Simulation summary

YZrP2 (space group C2/m) by r²SCAN+SOC → volume 20 Å³/atom
CaAg (space group Cmcm) by r²SCAN+SOC → volume 27 Å³/atom [observed: volume = 27.05 Å³/atom (diffraction)]
ordered Sn0.375Ge0.625 (space group Amm2) by DFT-PBEsol → volume 27 Å³/atom
Nb3B2 (space group P4/mbm) by SOGGA → volume 12 Å³/atom